{"formula": "C8H24Al2N2", "sg": "P21/c", "xc": "PET-OMat-S+D3(BJ) (machine-learned potential)", "atomic volume [Å^3/atom]": 8.9, "lab value": "volume 9.71 Å³/atom (293 K, diffraction)"}
{"formula": "AgTa₃", "sg": "#65", "case": "P = 8 GPa", "xc": "PBEsol+SOC", "atomic volume [Å^3/atom]": 16.7}
{"formula": "SnGeSi3", "sg": "C2/m", "xc": "r2SCAN", "atomic volume [Å^3/atom]": 23.2}
{"formula": "Sn6Si3C", "sg": "I-4m2", "case": "at 4 GPa", "xc": "PBEsol", "atomic volume [Å^3/atom]": 24.3}
{"formula": "Ti2WCr2Mo", "sg": "C2/m", "xc": "r2SCAN", "atomic volume [Å^3/atom]": 15.1}
{"formula": "C₂N₃Ti₅", "sg": "#71", "case": "(001) in-plane biaxial strain of +1.5%", "xc": "PBEsol", "atomic volume [Å^3/atom]": 9.7}
{"formula": "AuNi₂Sn₃", "sg": "#194", "xc": "SevenNet-0 (machine-learned potential)", "atomic volume [Å^3/atom]": 19.3}
{"formula": "BaPdRhGe2", "sg": "F222", "case": "at 0.5 GPa", "xc": "PET-OMat-S (machine-learned potential)", "remark": "doubtful: it relaxed to a cell whose proportions differ from the given one's by over 8%", "atomic volume [Å^3/atom]": 22.2}
{"formula": "Hf₂S₇SeZr₂", "sg": "#8", "case": "P = 2 GPa", "xc": "PBEsol", "atomic volume [Å^3/atom]": 21.9}
{"formula": "SeTe₂Zr₃", "sg": "#155", "xc": "LDA", "atomic volume [Å^3/atom]": 21.4}
{"formula": "Al₆As₃GaP₄", "sg": "#160", "case": "(0001) in-plane biaxial strain of +0.8%", "xc": "PBEsol", "atomic volume [Å^3/atom]": 21.7}
{"formula": "weberite CrF₇Na₂Ni", "xc": "PBEsol", "atomic volume [Å^3/atom]": 12.2, "lab value": "volume 12.37 Å³/atom (diffraction)"}